First-principles data

r2SCAN gives F2Mn (Pa-3, #205) a cell volume per atom of 11.9 Å3/atom. Experimentally, F2Mn (P42/mnm) has a volume of 13.10 Å³/atom (diffraction).

r2SCAN predicts that Ba3Y4O9 (R-3c) has a cell volume per atom of 17.0 Å3/atom.

r2SCAN predicts that Al4Au3Pd (R3, #146) has a cell volume per atom of 15.8 Å3/atom.

r2SCAN gives Pd4ZnAl3 (I4/mmm) a cell volume per atom of 14.1 Å3/atom.

r²SCAN+U predicts that LiGaO2 (Pnma) has a cell volume per atom of 10.0 Å3/atom. In the lab, LiGaO2 (Pna21) shows a volume of 10.75 Å³/atom (diffraction).

r2SCAN predicts that LiO5Pd4 (P4_2/m, #84) has a cell volume per atom of 11.9 Å3/atom.

r2SCAN predicts that AgCuF5 (P-1, #2) has a cell volume per atom of 13.2 Å3/atom.

r2SCAN gives RbTe2O6 (C2/m) a cell volume per atom of 15.0 Å3/atom.

r2SCAN predicts that Hg11S12Zn (P1, #1) has a cell volume per atom of 25.1 Å3/atom.

HSEsol predicts that Cs2O2Zn (Ibam, #72) has a cell volume per atom of 21.7 Å3/atom.

r²SCAN+rVV10 predicts that MgSe4Zn3 (I-42m, #121) has a cell volume per atom of 23.3 Å3/atom.

r2SCAN gives Pd4Be3Si (R3) a cell volume per atom of 12.1 Å3/atom.

r2SCAN gives NSc2Zn (P4/nmm, #129) a cell volume per atom of 15.1 Å3/atom.

r2SCAN gives HfO4Ti (P2/c, #13) (spin-restricted) a cell volume per atom of 10.4 Å3/atom.

r2SCAN gives Cu9La2Mn3P7 (P-6, #174) a cell volume per atom of 14.8 Å3/atom. Measurements on it find a volume of 14.97 Å³/atom (173 K, diffraction).

r2SCAN gives Al2CoHf (Cmcm, #63) a cell volume per atom of 15.2 Å3/atom.